1. triclinic ZrPtS4 [P-1, triclinic]: rev-vdW-DF2 (remark: doubtful: it includes the strain energy of another functional's geometry) total-energy difference E − E(ordered P2/m) -37.17 meV per atom
2. LaLuAl2O6 [P-3m1], +2.25% biaxial strain in the (11-20) plane, other dimensions held: r2SCAN hole effective mass mh* harmonically averaged over directions 1.938 m_0, E(ε) − E(0) 14.07 meV per atom, mean biaxial stress (tension positive) 8.196 GPa
3. Li2TaNbO6 [R3]: PBE (remark: doubtful: it includes the strain energy of another functional's geometry) E_f -2.6 eV atom⁻¹
4. cubic perovskite SrHfO3, at 5 gigapascals: PBE (remark: doubtful) lowest zone-centre optic mode frequency (negative when imaginary) -31.26 cm-1
5. monoclinic ordered W0.75Mo0.25Si2 [C2/m, monoclinic]: PW91 (remark: doubtful: it includes the strain energy of another functional's geometry) E_f -0.3 eV atom⁻¹
6. tetragonal Cu3PTe4 [I-42m, tetragonal]: r2SCAN mean atomic volume 26 Å³/atom
7. monoclinic Ag2Al2SeS3 [C2, monoclinic], +1.5% (001) biaxial strain: PBEsol conduction-band effective mass 0.19 m_0
8. rhombohedral ordered BiTe0.5Se0.5 [R-3m, rhombohedral]: PBEsol cell length a 4.670 Å, c 18.68 Å, crystallographic density Dx 8.817 g/cm^3, ⟨dNN⟩ 3.074 Å
9. Ca4P2O [I4/mmm], +1.5% biaxial strain in the (110) plane: rev-vdW-DF2 hole effective mass mh* harmonically averaged over directions 0.405 m_0, E(ε) − E(0) 4.014 meV per atom, mean biaxial stress (tension positive) 1.931 GPa
10. tetragonal HfTiNbN3 [I4mm, tetragonal], -0.5% strain applied along the [110] axis: SevenNet-l3i5 (machine-learned potential) E(ε) − E(0) 0.336 meV per atom, uniaxial stress (+ tensile, − compressive) -2.041 GPa
11. tetragonal BaPbTi2O6 [P4/mmm, tetragonal]: PBE cell length a 3.993 Å, c 7.974 Å, crystallographic density Dx 7.002 g/cm^3, ⟨dNN⟩ 2.154 Å
12. rhombohedral CaB2PtO6 [R-3, rhombohedral], +1% (10-10) biaxial strain: SevenNet-l3i5 (machine-learned potential) E(ε) − E(0) 1.270 meV per atom, mean biaxial stress (tension positive) 1.834 GPa
13. InAl2P3 [P3m1], -1% uniaxial strain along [1-100]: PBEsol calculated direct band gap 1.620 eV
14. monoclinic NiGa2S4 [C2/m, monoclinic], +1.5% [010] uniaxial strain, lateral dimensions fixed: LDA maximum atom-resolved spin moment 0.838 Bohr magnetons
15. monoclinic Rb2AuCuO2 [C2/m, monoclinic], lattice fixed to that of Cs2AuCuO2: PBEsol lowest zone-centre optic mode frequency (negative when imaginary) 32.70 cm-1
16. Ge2PBr, freestanding sheet: optB88-vdW ionization potential (IP) 5.6 eV
17. trigonal ordered Sc0.5Al0.5N [P3m1, trigonal], at 3 gigapascals: PBE cell length a 3.322 Å, c 5.152 Å, crystallographic density Dx 3.371 g/cm^3, ⟨dNN⟩ 1.942 Å
18. PtTe2, freestanding sheet: r2SCAN calculated band gap 0.8 eV
19. hexagonal Ba2AgAuBi2 [P-6m2, hexagonal], -3% strain applied along the [0001] axis: r2SCAN mean atomic volume 33 Å³/atom
20. monoclinic H2TaNbO6 [C2/c, monoclinic]: PW91 (remark: doubtful: it includes the strain energy of another functional's geometry) E_f -2.3 eV atom⁻¹
21. orthorhombic Ta3Ge4Si2 [C222, orthorhombic], +1% strain applied along the [001] axis: PET-MAD-S 1.6 (machine-learned potential) mean atomic volume 15 Å³/atom
22. monoclinic Ga2GeSiO7 [Cm, monoclinic]: WC calculated band gap 2.9 eV
23. orthorhombic ordered Cs0.5Na0.5Cl [Cmcm, orthorhombic]: revPBE+D3(BJ) E_f -2.1 eV atom⁻¹
24. monoclinic Cd3ZnSSe3 [Cm, monoclinic], under biaxial strain of +3% in the (001) plane, other dimensions fixed: PBE calculated band gap 0.4 eV
25. rhombohedral Ga7P4As2Sb [R3m, rhombohedral], -0.75% strain applied along the [0001] axis: PBE E(ε) − E(0) 0.579 meV per atom, uniaxial stress (+ tensile, − compressive) -0.959 GPa
26. Mn3Si [Pm-3m], on the lattice of Ni3Si: LAK magnetization M 1.7 μ_B/atom
27. rhombohedral In5Al2P2As5 [R3m, rhombohedral], +2% [0001] uniaxial strain, lateral dimensions fixed: r2SCAN calculated band gap 0.5 eV
28. tetragonal NaSnFBr2 [P4/mmm, tetragonal]: LDA (remark: doubtful: it includes the strain energy of another functional's geometry) E_f -1.5 eV atom⁻¹
29. YIn2AlN4 [Pm]: PBEsol conduction-band effective mass 0.14 m_0
30. NbO2 [I41/amd], -1.5% biaxial strain in the (001) plane: PBE+D3(BJ)-ATM mean atomic volume 12 Å³/atom; vs measured: unstrained NbO2 (I41/a): volume 11.71 Å³/atom (diffraction)
31. monoclinic YSc6N7 [C2/m, monoclinic], -2% (010) biaxial strain: TPSS mean atomic volume 12 Å³/atom
32. tetragonal ordered Zn0.5Cd0.5Te [P-4m2, tetragonal]: LDA lowest zone-centre optic mode frequency (negative when imaginary) 44.56 cm-1